Computed values

ordered Hf0.75Zr0.25N (R-3m) / PET-OMat-S (machine-learned potential) / formation energy: -1.81 eV/atom
ordered YSc0.5Al1.5N3 (Pmmm) / LDA (remark: doubtful: it includes the strain energy of another functional's geometry) / formation energy: -1.54 eV/atom
Cd3S2Se (P-3m1) / PBEsol / formation energy: -0.53 eV/atom
rutile HfO2 (P42/mnm) / LDA (remark: doubtful: it includes the strain energy of another functional's geometry) / formation energy: -3.91 eV/atom [measured: HfO2 (monoclinic, P21/c): formation enthalpy -1145 kJ/mol, or -3.956 eV/atom]
Ga2AsCl (Pmn2_1) / MACE-MPA-0 (machine-learned potential) (remark: doubtful: it relaxed to a cell whose proportions differ from the given one's by over 8%) / formation energy: -0.37 eV/atom
ordered Hf0.5Zr0.5S2 (C2/m) / PET-OMAD-S (machine-learned potential) (remark: doubtful: it includes the strain energy of another functional's geometry) / formation energy: -1.60 eV/atom
ordered Sn0.5Ge2Si0.5N4 (Pm) / PBEsol+D3 (remark: doubtful: it includes the strain energy of another functional's geometry) / formation energy: -0.25 eV/atom
Sr2ZrTiO6 (Fm-3m) / PBEsol / formation energy: -3.32 eV/atom
ordered ZnInSe1.5S0.5 (P4/mmm) / r²SCAN / formation energy: -0.53 eV/atom
ordered CaCd3Si0.5Ge0.5 (P4mm) / revPBE+D3(BJ) (remark: doubtful: it includes the strain energy of another functional's geometry) / formation energy: -0.13 eV/atom
In2NP (P3m1) / PBE / formation energy: 0.11 eV/atom
In2AlAs2Sb (Imm2) / LDA (remark: doubtful: it includes the strain energy of another functional's geometry) / formation energy: -0.20 eV/atom
Ni2B (I4/mcm) / PBE (remark: doubtful: it includes the strain energy of another functional's geometry) / formation energy: -0.28 eV/atom [measured: formation enthalpy -63.8 kJ/mol (tetragonal, 298 K)]
YScAlN3 (P3m1) / LDA / formation energy: -1.85 eV/atom
RuCo4 (C2/m) / PET-OMat-S (machine-learned potential) / formation energy: 0.12 eV/atom
ordered WGe0.5Si1.5 (Amm2) / PBEsol / formation energy: -0.32 eV/atom
B2 RhAl (Pm-3m) / r²SCAN / formation energy: -1.17 eV/atom [measured: formation enthalpy -212.7 kJ/mol (powder, direct synthesis calorimetry)]
ordered Ba0.5Sr0.5FI (R-3m) / PBEsol / formation energy: -2.67 eV/atom
Na4TeO5 (P-1) / MACE-MPA-0 (machine-learned potential) / formation energy: -1.66 eV/atom
SnGeRhVTe6, sheet / r²SCAN (remark: doubtful: it includes the strain energy of another functional's geometry) / formation energy: -0.27 eV/atom
AlBN2 (R3m) / PBE+D3 (remark: doubtful: it includes the strain energy of another functional's geometry) / formation energy: -1.19 eV/atom
SnGe2Te2Se (P1) / LDA (remark: doubtful: it includes the strain energy of another functional's geometry) / formation energy: -0.19 eV/atom
TiVO4 (Cmmm) / LDA (remark: doubtful: it includes the strain energy of another functional's geometry) / formation energy: -3.05 eV/atom
HfVTe4 (P2/m), two-dimensional (2D) nanosheet, 1 layer thick / LDA (remark: doubtful: it includes the strain energy of another functional's geometry) / formation energy: -0.44 eV/atom
Zr4CrN5 (Immm) / PET-OMat-S (machine-learned potential) / formation energy: -1.50 eV/atom
KScO2 (R-3m) / PBEsol (remark: doubtful: it includes the strain energy of another functional's geometry) / formation energy: -2.96 eV/atom
K2NaAu3Sb2 (R-3m) / PBEsol (remark: doubtful: it includes the strain energy of another functional's geometry) / formation energy: -0.33 eV/atom
rhombohedral BiI3 (R-3) / PET-MAD-S 1.6+D3(BJ) (machine-learned potential) / formation energy: -0.80 eV/atom [measured: formation enthalpy -150.7 kJ/mol (298 K)]
W2MoS6 (Cm), two-dimensional (2D) nanosheet, 1 layer thick / rev-vdW-DF2 (remark: doubtful: it includes the strain energy of another functional's geometry) / formation energy: -0.96 eV/atom
WMoIrCoCu4 (Amm2) / r²SCAN / formation energy: 0.24 eV/atom
NaScSi2O6 (C2/c) / LDA (remark: doubtful: it includes the strain energy of another functional's geometry) / formation energy: -3.20 eV/atom
CaMgGe2Si2 (R3m) / PET-OMat-S (machine-learned potential) / formation energy: -0.18 eV/atom